Calculated properties

TiPtS4 [P-3m1, #164], neutral V(Pt), 24 atoms/cell by LDA → N(E) within ~0.4 eV of EF 0.396 states/eV per atom
SnS2 [I-42d, #122], neutral H(i), Sn-rich limit, 30-atom supercell by PBE → defect formation energy 0.86 eV
InBAsBi [R3m, #160], Se(Bi), 25% Se doping by r2SCAN → lattice parameter c 20.21 angstrom, average distance from the impurity site to the 3 nearest atoms 2.404 angstrom, change in average atomic volume 0.038 %
CoAg(11-20) slab [P-6m2, #187], 5.3 Å thick by LDA → WF 4.67 eV
ordered Ge0.5Si0.5O2(001) slab [P-421m, #113], 11.2 Å thick by HSE06 → computed smallest direct gap 2.765 eV
NaAgSc2Te2Se2 [P4/mmm, #123] by r2SCAN → atomic volume 24.0 Å³/atom
MnZnS2(11-20) slab [P3m1, #156], 5.8 Å thick by PBEsol (remark: not the ground state) → electron affinity (EA) 4.61 eV
BaLa2Cl8(100) slab [C2/m, #12], 8.4 Å thick by MACE-MPA-0 (machine-learned potential) → γ_surf 0.15 J/m2
ordered Hf0.75Ti0.25O2 [I-42m, #121] by PBE → maximum phonon frequency at Γ (simulation cell) 727.1 cm⁻¹
ordered Hf0.75Zr0.25O2 [I-42m, #121] by PBEsol → enthalpy of mixing ΔH_mix from the P42/nmc end members HfO2 and ZrO2 0.667 meV per atom
SnSb2Te4, Fe substituting for Sn in a sheet, 1 in 4 by r2SCAN+rVV10 → total spin moment ms of the cell 4 μ_B, largest single-site spin moment (m_max) 3.290 μ_B
TiGeO4 [Cmmm, #65] by rigid-ion Morse (force field) → K0 253 GPa
diamond cubic Si [Fd-3m] by PBEsol → VRH shear modulus G 61.62 GPa, polycrystalline Young's modulus (Hill) 151.6 GPa, second-order elastic constant C11 156.4 GPa, second-order elastic constant C12 62.44 GPa, second-order elastic constant C44 73.85 GPa, Poisson's ratio (Voigt–Reuss–Hill average) 0.231 [observed: shear modulus 68.1 GPa (Voigt average of single-crystal constants), Young's modulus 170 GPa (single crystal, LSI chip), C11 165 GPa (diamond, Brillouin scattering of the LA mode), C12 64 GPa (cubic, single crystal, 298 K), C44 79.6 GPa (diamond, single crystal, pure), Poisson's ratio 0.22 (298 K)]
Fe2AsI [P4mm, #99], sheet, 1 monolayer by PBE+D3(BJ) → cleaving energy 0.65 J/m2
HfZrTaSe6 [Cm, #8], sheet, 2-layer slab by PBE+D3(BJ) → WF 4.96 eV
ordered Cd0.5Zn0.5Se(11-20) slab [R3m, #160], 4.1 Å thick by AM05 → electron affinity (EA) 3.35 eV
Sn4S5TeSe2 [Cm, #8] by MACE-MPA-0 (machine-learned potential) → S-wave velocity of the polycrystalline material 2.086 km/s, Debye temperature from elastic constants 231.7 K
galena (PbS), (001) slab, 6.0 Å thick by HSEsol → computed band gap Eg 2.23 eV [observed: bulk PbS (Fm-3m): band gap 0.41 eV (powder, diffuse reflectance)]
ZnCd3O4 [P-43m] by PBE → E_form -1.08 eV atom⁻¹
RbTiPBr2 [P-6m2], (11-20) surface, 4.2 Å film by PET-OMat-S (machine-learned potential) → γ_surf 0.11 J/m2
HfTiN [Cmmm], (100) surface, 7.0 Å film by PBEsol → mean nearest-neighbour distance 2.097 angstrom, slab thickness between the outermost nuclei 5.980 angstrom, min. internuclear distance 1.989 angstrom
ZnSiN2 [P3m1, #156], neutral V(Zn), 36 atoms/cell by PBE → average outward breathing displacement of the defect's nearest neighbours 0.003 angstrom, maximum host-atom displacement 0.090 angstrom
SrAu2O4 [I41/a, #88] by PBE+D3 → atomic volume 14.5 Å³/atom [observed: volume 13.88 Å³/atom (diffraction)]
TiCo6Ge6 [P6/mmm, #191] by PET-OMat-S (machine-learned potential) → E_form -0.29 eV atom⁻¹
K8Ag2Au2Bi3Sb [Cm, #8] by PBE → D_calc 4.777 g/cm^3, mean nearest-neighbour distance 3.197 angstrom, a 15.41 angstrom, lattice parameter b 10.76 angstrom, lattice parameter c 8.239 angstrom, angle β between the conventional lattice vectors a and c 121.7 degrees
GaAl3PAs3(010) slab [Cm, #8], 6.0 Å thick by PBEsol+D3(BJ) (remark: doubtful: it includes the strain energy of another functional's geometry) → γ_surf 1.14 J/m2
ordered Hf0.5Ti0.5N [P2/m, #10], neutral V(Ti) (site 1 of 2), supercell size: 24 atoms, reference: pure elements by PBE → defect formation energy 2.19 eV
zinc-blende AlP [F-43m] by PBEsol+D3(BJ) → atomic volume 20.2 Å³/atom
Hg2Zn3S5 [R3m], (11-20) surface, 5.9 Å film by PBEsol → γ_surf 0.36 J/m2
NaCl-type GdS(110) slab, 9.8 Å thick by PBE+D4+U (remark: not the ground state; doubtful) → N(E) within ~0.2 eV of EF 0.534 states/eV per atom, spin polarization ratio near the Fermi energy 36.80 %
MoTaV2O8 [Cm] by PBE → net magnetization 0.42 μB per atom
LiLaIn6 [P4/mmm, #123] by r2SCAN → N(E) within ~0.4 eV of EF 0.459 states/eV per atom